| Formula | Symmetry | System | Method | Remark | Result | observed |
|---|---|---|---|---|---|---|
| YCu$_5$Al$_7$ | Imm2 | - | r2SCAN meta-GGA | - | computed band gap 0.0 eV | - |
| CaRuRhP2 | P4/nmm | - | r2SCAN meta-GGA | - | energy of formation -1.0 eV per atom | - |
| PbFCl-type yttrium fluorosulfide | - | - | r2SCAN meta-GGA | - | volume 16 Å³ per atom | YSF (P63/mmc): volume 19.75 Å³/atom (diffraction) |
| K$_3$NaV$_2$O$_7$ | C2/m | - | r2SCAN, of the electrons alone, at long wavelengths | - | birefringence 0.038; refractive index 1.691 | - |
| ThCr2Si2-type KNi$_2$Se$_2$ | - | - | r2SCAN meta-GGA | - | width of the clear window above the lowest plasmon 0.71 eV; width of the hyperbolic range of photon energy 0.25 eV; chroma C* 14; lightness L* 64; redness a* -13; yellowness b* -4 | - |
| vanadium dioxyfluoride | P1 | - | at 0 K, r2SCAN | - | largest clamped Pockels coefficient r 77.29 pm/V; clamped n³r in the best direction 958.9 pm/V; largest clamped n³r over the permittivity along the field 39.12 pm/V | - |
| Li$_4$ZnAs$_2$ | Pmn2$_1$ | - | r2SCAN+rVV10 | - | energy of formation -0.7 eV per atom | - |
| sodium trifluorostannate | R3c | - | r2SCAN meta-GGA | - | bulk modulus 11 GPa | - |
| GaSn$_2$Br$_5$ | P$\bar{1}$ | - | r2SCAN+rVV10 | - | density 4.82 g/cm³; energy above competing phases 40 meV/atom; cohesive energy 2.91 eV/atom | - |
| Tl$_3$O$_2$ | P$\bar{3}$m1 | - | r2SCAN+rVV10 | the magnetic order is undecided | net moment 0.1 μB per atom | - |
| RbWOCl$_5$ | P1 | - | r2SCAN+rVV10 | - | computed band gap 1.6 eV | - |
| Mn$_3$Ge$_2$Te$_5$ | P$\bar{3}$m1 | - | r2SCAN+rVV10 | - | volume 25 Å³ per atom | - |
| Li$_4$Zn$_3$BeN$_4$ | P$\bar{4}$3m | - | HSE06 hybrid DFT | - | computed least direct gap 2.84 eV; density 4.52 g/cm³; energy above competing phases 72 meV/atom | - |
| PaPtP | P$\bar{6}$m2 | element: Pt | r2SCAN, with a core hole | - | mean Pt 4f7/2 binding energy with a core hole 72.93 eV; range of the Pt 4f7/2 binding energies over the sites 0.00 eV | - |
| KNbSiO$_5$ | Imm2 | - | r2SCAN meta-GGA | - | net moment 0.0 μB per atom | - |
| LiCN$_2$H | R3 | - | r2SCAN, of the electrons alone, at long wavelengths | - | refractive index 1.715; birefringence 0.337 | - |